DFT results

Task: estimate the hybrid DFT (HSE06) result for Rb2NaTlF6 in Fm-3m.
Answer: theoretical minimum direct band gap 5.69 eV

Task: estimate the DFT-LDA result for LiAlI4 in P-42c.
Answer: ρ_calc 4.22 g/cm3

Task: estimate the DFT (PBEsol) result for Pd2Hg in Immm.
Answer: square-wire resistivity ρ (w = 8 nm, T = 300 K, SOC included) 10.2 μΩ-cm

Q: What does anisotropic Eliashberg theory in PBEsol give for ThRuBi in F-43m?
A: The Tc (aniso. Eliashberg) is 15.2 K.

Task: estimate the DFT (r2SCAN) result for In4S3 in Pnnm.
Answer: heavier-carrier mean m* 0.40 mₑ

Task: estimate the rev-vdW-DF2 result for Lu2(CN2)3 in C2/m.
Answer: formation enthalpy -0.83 eV per atom

Q: What does DFT (r2SCAN) give for Zr4SnN2S in P-6m2?
A: The net spin moment is 0.00 μB per atom.

Q: What does r2SCAN+rVV10 give for CsTaN2 in I-42d?
A: The formation enthalpy is -1.17 eV per atom.

Task: estimate the GW (G0W0 from r2SCAN) result for Ca2Ti3O8 in C2/m (start: r²SCAN).
Answer: theoretical bandgap energy 4.84 eV

Task: estimate the DFT (r2SCAN) result for NaNbSi2O7·3H2O in P1.
Answer: formation enthalpy -2.03 eV per atom

Q: What does r2SCAN+rVV10 give for PbHf2N3 in R-3m?
A: The net spin moment is 0.00 μB per atom.

Q: What does DFT (r2SCAN) give for YCdSn3P5 in R3m?
A: The formation enthalpy is -0.30 eV per atom.

Q: What does DFT (r2SCAN) give for LiLaPd2 in Fm-3m?
A: The volume per atom is 20.5 A^3/atom.

Task: estimate the r2SCAN, for the best-conducting or the mean polarisation result for SrIn4 in Imma.
Answer: lowest plasmon energy (best-conducting or mean polarization) 11.13 eV

Task: estimate the DFT (r2SCAN) result for K2NiF6 in Fm-3m.
Answer: net spin moment 0.00 μB per atom

Q: What does r2SCAN+rVV10 give for Cs2TeSe4 in C2/m?
A: The net spin moment is 0.00 μB per atom.

Task: estimate the DFT (r2SCAN) result for ZrNi3B2 in P6/mmm.
Answer: formation enthalpy -0.47 eV per atom

Task: estimate the PBEsol, quasi-harmonic to first order result for SmCo2B2 in I4/mmm.
Answer: orientationally averaged linear TEC α at T = 300 K (GGA-PBEsol) 7.1 10⁻⁶/K, average linear thermal expansion coefficient from 300 to 1000 K calculated with PBEsol 8.2 10⁻⁶/K, thermodynamic Gruneisen parameter γth from PBEsol at T = 300 K 1.15 and thermal pressure coefficient αK_T at 300 K (PBEsol) 3.13 MPa/K

Task: estimate the r2SCAN+rVV10 result for V3RhH in Amm2.
Answer: formation enthalpy -0.25 eV per atom

Task: estimate the r2SCAN+D4 with independent particles and r2SCAN+D4's gap, where absorption reaches 1 per μm result for SbSBr in P21/m (gap: own, wavelength: 589, thickness: 500) (remark: by direct transitions alone, 0.51 eV above the indirect gap).
Answer: photon energy at which the absorption coefficient reaches 1 μm⁻¹ 2.26 eV

Q: What does DFT (r2SCAN) give for Ca2AuAs in Fm-3m?
A: The formation enthalpy is -1.09 eV per atom.

Task: estimate the rev-vdW-DF2 result for SrCaCu2O4 in Amm2.
Answer: net spin moment 0.00 μB per atom

Task: estimate the DFT (r2SCAN) result for vuagnatite (CaAlSiO4(OH)).
Answer: volume per atom 9.5 A^3/atom
In experiments on it, the volume is 9.51 Å³/atom (diffraction).

Task: estimate the r2SCAN, of the electrons alone, at long wavelengths result for ZrGeO4 in I41md.
Answer: refraction index 2.134 and n_max − n_min 0.091